Crystal; Space group; System; Theory; Remark; Result; lab value
monoclinic ordered Cd0.25Zn0.75O; Pm, No. 6; -; PBE; doubtful: it includes the strain energy of another functional's geometry; ΔHf -1.28 eV per atom; -
β-F2Pb; -; substitutional barium on the lead site, substitution level 1/8; PBE; doubtful: it includes the strain energy of another functional's geometry; ΔE_sub -4.42 eV; -
orthorhombic H2Yb(100) slab; -; 11.3 Å thin film; r2SCAN+rVV10; doubtful: it includes the strain energy of another functional's geometry; surface energy σ 0.96 J/m²; -
cubic ordered Si0.5Sn0.5; F-43m, No. 216; -; r²SCAN; -; "longitudinal wave velocity of the polycrystalline aggregate 5.178 km/s; isotropic aggregate VS 3.075 km/s; Debye temperature from elastic constants 337.1 K"; -
rhombohedral CdSeTeZn(11-20) slab; R3m, No. 160; 8.8 Å thin film; SevenNet-l3i5 (machine-learned potential); -; surface energy σ 0.24 J/m²; -
trigonal Al2GaInN4(11-20) slab; P3m1, No. 156; 8.1 Å thin film; AM05; -; VBM depth below vacuum 5.30 eV; -
hexagonal PbSe2Ta; P-6m2, No. 187; -; r2SCAN+rVV10; doubtful: it includes the strain energy of another functional's geometry; ΔHf -0.77 eV per atom; -
trigonal ordered Sn0.125Si0.375Ge0.5; P3m1, No. 156; substitutional bismuth on the germanium site (site 3 of 4), substitution level 1/16; PBE; -; near-Fermi-level density of states (DOS, window half-width ≈ 0.4 eV) 0.124 states/eV per atom; -
trigonal Mo2S2SeTe; P3m1, No. 156; neutral molybdenum antisite on the selenium site, periodic cell with 24 atoms; PBEsol; -; "total magnetization of the cell 2 μB; maximum spin magnetic moment on a single atom 1.710 μB"; -
CdHg4STe4; Cm; -; PET-MAD-S 1.6 (machine-learned potential); -; bulk modulus K 41 GPa; -
Sn2GeSi; R3m; neutral Sn-on-Ge antisite, 28-atom cell; HSE06; -; "calculated largest gap near EF 0.817 eV; calculated electronic gap between occupied and empty levels 0.817 eV"; -
cubic diamond (C); -; (111) facet, 12.3 Å layer with hydrogen surface passivation; optB88-vdW; doubtful; calculated smallest valence-to-conduction band gap at the same k-point 4.660 eV; C (Fd-3m): smallest direct gap 7.06 eV (extrapolated to 0 K, by spectroscopic ellipsometry, on type IIa diamond, or 7.14 eV by another analysis of the spectra)
trigonal Al2AsGa3InN5; P3, No. 143; -; PET-MAD-S 1.6 (machine-learned potential); -; bulk modulus K 158 GPa; -
ilmenite-type LiNbO3; -; substitutional zirconium on the niobium site, substitution level 1/8; PBEsol; -; "cell length a 5.220 Å; c-axis lattice parameter 14.15 Å; mean dopant–neighbour distance over the 6 closest atoms 2.094 Å; relative change in volume per atom 1.009 %"; -
tetragonal Bi3Ca2K5; I4/mmm, No. 139; -; PBE; doubtful; "second-order elastic constant C44 10.60 GPa; Poisson's ratio (Hill) 0.237; longitudinal wave velocity of the polycrystalline aggregate 2.849 km/s; isotropic aggregate VS 1.672 km/s; Debye temperature from elastic constants 158.5 K"; -
trigonal Be2CCaS(11-20) slab; P3m1, No. 156; 5.1 Å thin film; PBE; -; VBM depth below vacuum 3.33 eV; -
triclinic As3Ga6N2P; P1, No. 1; -; PET-OMat-S (machine-learned potential); -; "longitudinal wave velocity of the polycrystalline aggregate 5.434 km/s; isotropic aggregate VS 3.166 km/s; Debye temperature from elastic constants 395.8 K"; -
monoclinic HfS4V; C2/m, No. 12; two-dimensional crystal, thickness 1 layer; r²SCAN; -; "spin polarization near EF 89.76 %; maximum spin magnetic moment on a single atom 1.142 μB"; -
rock-salt TiN; Fm-3m; (001) surface, 10.5 Å film; PBEsol; -; "avg. NN distance rNN 2.059 Å; slab thickness between the outermost nuclei 8.533 Å; shortest interatomic distance 1.991 Å"; -
rhombohedral ordered Hf0.5Zr0.5C(10-10) slab; R-3m, No. 166; 4.7 Å thin film; PBEsol; -; surface energy σ 4.21 J/m²; -
hexagonal N2TaZr; P-6m2, No. 187; substitutional titanium on the zirconium site, substitution level 1/9; PBEsol; -; ΔE_sub 0.10 eV; -
monoclinic Co2Ge2NiSiTi3; Pm, No. 6; -; PBE; -; "near-Fermi-level density of states (DOS, window half-width ≈ 0.4 eV) 0.795 states/eV per atom; ΔE_mix vs. Amm2 Ti3Co2NiSi3 and Amm2 Ti3Co2NiGe3 2.630 meV/atom"; -
CrI3; -; two-dimensional crystal; vdW-DF2; -; magnetic moment per atom 0.75 Bohr magnetons per atom; -
orthorhombic Al4As5B; Imm2, No. 44; -; PBE+D4; -; harmonic mean of the directional hole effective masses 0.214 m_0; -
hexagonal ordered Mg0.5Zn0.5O(11-20) slab; P-6m2, No. 187; 7.0 Å thin film; PBE; -; surface energy σ 1.04 J/m²; -
CsCl-type HgLa(110) slab; -; 16.6 Å thin film; PBE; -; surface energy σ 0.66 J/m²; -
Ru3Ir5; Amm2; neutral Ru-on-Ir antisite (site 3 of 3), 32-atom cell; optB88-vdW; -; near-Fermi-level density of states (DOS, window half-width ≈ 0.4 eV) 1.008 states/eV per atom; -
monoclinic ordered In0.8Al0.2Sb; Cm, No. 8; neutral missing antimony atom (site 1 of 5), periodic cell with 30 atoms; r2SCAN+D4; -; calculated electronic gap between occupied and empty levels 0.000 eV; -
rhombohedral ordered Ga0.5Al1.5O3; R3, No. 146; -; GW (G0W0@PBE); -; calculated energy band gap 7.33 eV; Ga0.5Al1.5O3 (alloy, R-3c): band gap 7.88 eV (film, XPS energy-loss onset)
monoclinic Cd4S3Se2Zn; Cm, No. 8; substitutional arsenic on the sulfur site (site 1 of 3), substitution level 1/9; vdW-DF; doubtful: the moment doesn't fit the electron count, so bands are partly filled on this k-mesh; "total magnetization of the cell 0.503 μB; maximum spin magnetic moment on a single atom 0.193 μB"; -
rhombohedral As2BeGe; R3m, No. 160; -; PBEsol; -; ΔHf -0.11 eV per atom; -
monoclinic ordered Si1.5Ge0.5C(010) slab; Cc, No. 9; 5.0 Å thin film; PBE+D3(BJ); -; WF 5.15 eV; -